DFT results

Ge₂C₃ in R3m, rhombohedral, -1% equibiaxial strain in (0001) by rVV10 => volume 11 Å³ per atom
SnAuInLi in F4̄3m, cubic by r²SCAN+D3(BJ) => calculated energy gap 0.0 eV
PbGeC₂ in P4̄m2, tetragonal, -2% uniaxial strain parallel to [110] by PBE => E_strained − E_unstrained 2.887 meV/atom, uniaxial normal stress (compression negative) -2.912 GPa
ordered In₀.₅Ga₀.₅Sb in P3m1, trigonal, +2% equibiaxial strain in (0001) by PBEsol => volume 33 Å³ per atom
zinc-blende MgTe by HSE06 => calculated energy gap 3.2 eV; vs measured: band gap 3.5 eV (quoted in the Experimental column of Table 1)
Zn₂CdO₃ in Cm, monoclinic, +0.75% uniaxial strain parallel to [100] by HSE06@PBE => calculated minimum direct band gap 1.750 eV
ordered AlP₀.₂As₀.₆Sb₀.₂ in Cm, monoclinic by revPBE (remark: doubtful) => electron band mass 0.33 m_e
MgSiO3 in R3c, -2.4% biaxial strain in the (0001) plane by MACE-MPA-0 (machine-learned potential) => volume 8 Å³ per atom; vs measured: unstrained MgSiO3 (Pbca): volume 10.40 Å³/atom (diffraction)
marcasite FeS₂ in Pnnm, orthorhombic, -1% equibiaxial strain in (001) by PET-OMAD-S (machine-learned potential) => volume 13 Å³ per atom; vs measured: unstrained FeS2 (Pnnm): volume 13.61 Å³/atom (diffraction)
VTaN₂ in P6̄m2, hexagonal, at p = 12 GPa by PBEsol => volume 9 Å³ per atom
CoIrSi₂ in Pmn2₁, orthorhombic by MACE-MPA-0 (machine-learned potential) (remark: doubtful: it relaxed to a cell whose proportions differ from the given one's by over 8%) => K0 188 GPa
Zn₂Mg₅O₇ in R3̄m, rhombohedral by PBEsol => elastic stiffness constant C13 85.13 GPa, elastic stiffness constant C33 334.6 GPa, elastic stiffness constant C44 85.44 GPa, ν (Hill average) 0.249, polycrystalline longitudinal elastic wave velocity vl 8.134 km s⁻¹, polycrystalline transverse sound velocity 4.700 km s⁻¹
PbHF in F4̄3m, cubic by PBE => calculated minimum direct band gap 3.009 eV
ordered Nb₀.₅Ta₀.₅MoS₄ in Imm2, orthorhombic by PBE+D3(BJ) => ρ 5.555 g/cm^3, ⟨dNN⟩ 2.430 Å, a 3.225 Å, b 23.96 Å, length of lattice vector c 5.588 Å, mean distance between the tantalum site and the 6 closest atoms 2.447 Å
Ga₂In₄NAs₅ in C2, monoclinic by PET-OMat-S (machine-learned potential) => formation energy -0.1 eV atom⁻¹
Al₂GaSb₂As in Imm2, orthorhombic, (001) in-plane biaxial strain of +1.5%, no out-of-plane cell relaxation by PBE => E_strained − E_unstrained 4.218 meV/atom, average in-plane stress (tensile positive) 1.685 GPa
CoBi2FeO6 in C2/m by PET-OMat-S (machine-learned potential) => frequency of the lowest Γ-point optical mode (negative values denote imaginary frequencies) -194.8 cm⁻¹
L10 FeNi in P4/mmm, tetragonal, at p = 3 GPa by PBEsol => a 2.453 Å, length of lattice vector c 3.523 Å, ρ 8.976 g/cm^3, ⟨dNN⟩ 2.453 Å, shortest center-to-vertex distance in the Ni coordination polyhedron 2.453 Å, maximum first-shell bond length around nickel 2.472 Å; vs measured: FeNi (tetrataenite, P4/mmm) at ambient pressure: a = 2.533, c = 3.582 Å (X-ray diffraction), density 8.275 g/cm³ (calculated from cell)
NbSi₃C₄ in P4̄m2, tetragonal by PBEsol => K0 210 GPa
Cr₂O₃ in R3̄c, rhombohedral, (0001) in-plane biaxial strain of -3%, no out-of-plane cell relaxation by PBEsol => calculated energy gap 1.2 eV; vs measured: unstrained Cr2O3 (R-3c): band gap 3.4 eV
AlSb in F-43m, on the lattice of GaSb by optB86b-vdW => Hill shear modulus 28.63 GPa, aggregate Young's modulus Y (VRH) 73.43 GPa, elastic stiffness constant C11 82.26 GPa, elastic stiffness constant C12 43.27 GPa, elastic stiffness constant C44 37.04 GPa; vs measured: unstrained AlSb (F-43m): shear modulus 33 GPa (polycrystal, 298 K), C12 44.3 GPa (300 K); unstrained AlSb (ZnS type, F-43m): C11 89.4 GPa (single crystal, adiabatic); unstrained AlSb (zinc blende, F-43m): C44 40.76 GPa (300 K); unstrained AlSb (zincblende, F-43m): Young's modulus 79.4 GPa (isotropic polycrystal average)
Ag₃Co₃Fe₂ in P4mm, tetragonal by PBE => magnetic moment per atom 1.3 μB per atom
ZnNa₂S₂ in P2₁/c, monoclinic by PBE => calculated minimum direct band gap 2.293 eV
ReSnS₃Se in P3m1, trigonal by LDA (remark: doubtful: it includes the strain energy of another functional's geometry) => formation energy -0.2 eV atom⁻¹
Hf₂ZrSr₃O₉ in P4/mmm, tetragonal by TASK => calculated energy gap 4.9 eV
cubic SrTiO3 in Pm-3m by MACE-MPA-0 (machine-learned potential) => volume 12 Å³ per atom; vs measured: volume 11.85 Å³/atom (diffraction)
Li₅In₃O₄ in Pm, monoclinic, at p = 4 GPa by SevenNet-0 (machine-learned potential) => volume 13 Å³ per atom
Ga₄SnSe₇ in Pc, monoclinic, [001] axis strained by +1%, remaining dimensions unchanged by r2SCAN (remark: doubtful) => hole effective mass (harmonic mean over directions) 1.563 m_e
Sn₈AuPd in C222, orthorhombic, +0.8% equibiaxial strain in (010) by PET-MAD-S 1.6 (machine-learned potential) => E_strained − E_unstrained 0.671 meV/atom, average in-plane stress (tensile positive) 0.547 GPa
AlB₇N₈ in Cmm2, orthorhombic, -3% uniaxial strain parallel to [001] by PBE+D3(BJ) => electron band mass 0.71 m_e
ordered Hf₀.₅Zr₀.₅CO₄ in I4̄m2, tetragonal by SevenNet-0 (machine-learned potential) => Hill shear modulus 75.17 GPa, aggregate Young's modulus Y (VRH) 199.1 GPa, elastic stiffness constant C11 333.6 GPa, elastic stiffness constant C12 33.38 GPa, elastic stiffness constant C13 134.3 GPa, elastic stiffness constant C33 530.5 GPa
Mg2SSe in R3m by PBE+D3(BJ) => volume 25 Å³ per atom